Computed values

crystal; space group; case; functional; remark; result; measured
PbRuO4; P-42_1m; (100)-plane biaxial strain: -3%, cell clamped out of plane; DFT-PBE; doubtful: the average over energy may be far from the value at the Fermi level itself, and can even change the other way; density of electronic states g(E) within roughly 0.4 eV on either side of the Fermi level 0.413 states/eV per atom; -
Ga3AlP2As2; Amm2; uniaxial strain ε = -2.4% along [010]; DFT-r2SCAN; -; calculated electronic band gap 1.39 eV; -
δ-TiH2; Fm-3m; -; DFT-PBEsol; -; "density of electronic states g(E) within roughly 0.2 eV on either side of the Fermi level 0.561 states/eV per atom; mean Fermi speed 1.949 10⁵ m/s"; -
Pb2HfNbO6; P4/mmm; uniaxial [001] strain of +1%, laterally clamped; DFT-PBEsol; -; "average nearest-neighbor distance 2.204 Å; minimum first-shell distance around O 2.024 Å; longest O–neighbour distance in the first coordination sphere 2.102 Å"; -
ordered In0.75Ga0.25N; P3m1; +0.5% equibiaxial strain in (0001); DFT-PBEsol; -; "lattice constant a 3.465 Å; c lattice constant 22.40 Å; theoretical density 6.704 g/cm³; average nearest-neighbor distance 2.076 Å; minimum first-shell distance around Ga 1.929 Å; longest Ga–neighbour distance in the first coordination sphere 2.074 Å"; -
AgSbOS; P3m1; -; DFT-PBEsol; -; "theoretical density 6.127 g/cm³; average nearest-neighbor distance 2.285 Å; lattice constant a 3.779 Å; c lattice constant 18.25 Å; average distance from the S site to its first coordination shell 2.441 Å"; -
PtPdTe4; P2_1/c; uniaxial strain ε = -1.2% along [001]; DFT-r2SCAN; -; "E(ε) − E(0) 0.808 meV per atom; uniaxial stress (tension positive) -0.933 GPa"; -
Ta2MoN3; P-6; -; PET-OMat-S (machine-learned potential); -; lowest q = 0 optical phonon frequency ν_opt (minus sign if imaginary) 145.3 cm⁻¹; -
CuAu-I-type GaSb0.5As0.5; -; -; SevenNet-l3i5+D3(BJ) (machine-learned potential); -; E_f -0.18 eV per atom; -
RbAlH4; I-4m2; -; DFT-PBEsol; doubtful; "average nearest-neighbor distance 1.844 Å; lattice constant a 6.889 Å; mean distance between the aluminum site and the 4 closest atoms 1.642 Å"; -
WS2 (tungsten(IV) sulfide); P6_3/mmc; -; HSE06@PBE; -; calculated electronic band gap 1.34 eV; band gap 1.38 eV
In4Te2SeS; -; sheet, -1.5% uniaxial strain along the shortest lattice vector; DFT-PBE; -; "lattice constant a 4.120 Å; b lattice parameter 7.263 Å; average nearest-neighbor distance 2.723 Å; height difference Δz between the highest and lowest atoms 5.537 Å; minimum first-shell distance around Se 2.702 Å; longest Se–neighbour distance in the first coordination sphere 2.727 Å"; -
Cd2ZnS3; I-4m2; uniaxial strain ε = +1% along [100]; HSE06@PBE; -; calculated electronic band gap 2.24 eV; -
CsRbMnH6; F-43m; -; DFT-PBEsol; -; K_0 14 GPa; -
MoRu; P-6m2; +0.8% equibiaxial strain in (0001); DFT-PBEsol; -; average volume per atom 14.5 Å³ per atom; -
ZnO; F-43m; -; vdW-DF-C09; -; "Voigt–Reuss–Hill shear modulus 23.46 GPa; polycrystalline Young's modulus (Hill) 66.87 GPa; c12 144.9 GPa; c44 50.88 GPa; ν (Hill average) 0.425"; ZnO (P63mc): shear modulus 44.2 GPa, Young's modulus 124 GPa (298 K), Poisson's ratio 0.36 (polycrystal, 298 K)
NaSrLaWO6; F-43m; -; DFT-PBE; -; "theoretical density 5.588 g/cm³; average nearest-neighbor distance 2.197 Å; lattice constant a 8.569 Å; mean distance between the sodium site and the 12 closest atoms 3.037 Å"; -
CrZrCN; P4/mmm; -; DFT (LDA); -; calculated electronic band gap 0.00 eV; -
WMoSe3Te; P3m1; at a pressure of 4.5 GPa; PBE+D3(BJ); -; "lattice constant a 3.281 Å; c lattice constant 12.54 Å; theoretical density 9.156 g/cm³; average nearest-neighbor distance 2.548 Å; minimum first-shell distance around W 2.528 Å; longest W–neighbour distance in the first coordination sphere 2.530 Å"; -
Ga4SeS3; -; sheet, +0.8% uniaxial strain in its plane, at right angles to a shortest lattice vector; r2SCAN+D3(BJ); doubtful; EA 3.66 eV; -
Mo2SSeTe2; P3m1; +1% equibiaxial strain in (0001); rev-vdW-DF2; -; "E(ε) − E(0) 2.659 meV per atom; avg. in-plane stress (+ = tension) 1.908 GPa"; -
thortveitite-type YPS; -; uniaxial [001] strain of +1%, laterally clamped; DFT-HSE06; -; calculated lowest direct band-gap energy E_dir 6.525 eV; -
Cu2GaAlO4; P-3m1; -1% biaxial strain in the (0001) plane; MACE-MPA-0+D3(BJ) (machine-learned potential); -; average volume per atom 10.4 Å³ per atom; -
ordered Sn0.5Ge0.5O; P4mm; -; HSE06@PBE; -; calculated electronic band gap 1.13 eV; -
ordered Zr0.25Ti0.75O2; Cmmm; -; DFT-PBEsol; -; calculated electronic band gap 1.97 eV; -
Sn6PbSi3; Cm; uniaxial strain ε = -3% along [100]; DFT-r2SCAN; -; average volume per atom 30.1 Å³ per atom; -
Ga3Sn; Cm; -; DFT-PBEsol; -; E_f 0.04 eV per atom; -
Hg2Zn2S3Te; P3m1; +6.75% shear strain between [1-100] and [0001]; DFT-PBE; -; "average nearest-neighbor distance 2.497 Å; minimum first-shell distance around Zn 2.368 Å; longest Zn–neighbour distance in the first coordination sphere 2.686 Å"; -
Na2TaNbO6; P4/mmm; at a pressure of 12 GPa; HSE06@PBE; -; calculated electronic band gap 3.69 eV; -
In2TaNb3Ge4Sb2; I4mm; -; SevenNet-l3i5 (machine-learned potential); -; average volume per atom 19.4 Å³ per atom; -
CuNdO2; I4_1/amd; at the lattice parameters of NaNdO2; DFT-PBE; -; "DOS at E_F 0.421 states/eV per atom; spin polarization near the Fermi level 89.28 %; maximum local spin moment 2.836 Bohr magnetons"; -
Cu5NiSn2; Amm2; -1% biaxial strain in the (010) plane; DFT-r2SCAN; doubtful; E(ε) − E(0) 1.343 meV per atom; -